With GGA-PBEsol, we obtain for HfRhPdCu (space group Pmmm) (remark: without LO-TO splitting) a maximum zone-center phonon frequency (no LO-TO splitting) of 220 cm^-1.
Calculations on Ti3Ge5As (space group C2) with LDA yield a V/N of 15.2 Å3/atom.
With r²SCAN, we obtain for RbO2Cl (space group Cmcm) a distance from chlorine to the furthest atom in its first coordination sphere of 1.573 Å.
With PET-OMAD-S (machine-learned potential), we obtain for TaRh (space group P4/nmm) a G_Hill of 44.63 GPa, a VRH-averaged elastic modulus E of 125.3 GPa, a stiffness matrix element C11 of 258.8 GPa, a stiffness matrix element C12 of 254.1 GPa, a stiffness matrix element C13 of 167.2 GPa and a stiffness matrix element C33 of 276.9 GPa.
Calculations on YNiAs (space group P63/mmc) with MACE-MPA-0 (machine-learned potential) (remark: without LO-TO splitting) yield a maximum zone-center phonon frequency (no LO-TO splitting) of 259 cm^-1.
With LDA, we obtain for Cs2YLuS4 (space group P-3m1) a formation energy of -2.00 eV/atom.
Calculations on K2BeGeTe4 (space group I-4) ((001) biaxial strain, ε = +3%) with PET-OMat-S (machine-learned potential) yield a V/N of 35.6 Å3/atom.
Calculations on ordered BeTe0.75Se0.25 (space group Amm2) ((010) biaxial strain, ε = +3%) with PET-MAD-S 1.6+D3(BJ) (machine-learned potential) yield an energy relative to the unstrained structure of 11.52 meV atom⁻¹ and a mean in-plane stress (negative in compression) of 2.719 GPa.
Calculations on ordered Ba0.25Ca0.75O (space group P63/mmc) with r²SCAN yield a V/N of 15.8 Å3/atom.
Calculations on La2Mn2O3S2 (space group I4/mmm) with HSE yield a lowest zone-center optical phonon frequency (negative if imaginary) of 36.51 cm^-1.
When BaTiS3 (P63/mmc) is measured, the volume is 22.92 Å³/atom (diffraction). Calculations on BaTiS3 (space group P4mm) with MACE-MPA-0 (machine-learned potential) yield a V/N of 22.8 Å3/atom.
With MACE-MPA-0 (machine-learned potential), we obtain for CsRbPb2STe2 (space group Cm) (remark: doubtful: it relaxed to a cell whose proportions differ from the given one's by over 8%) a V/N of 45.1 Å3/atom.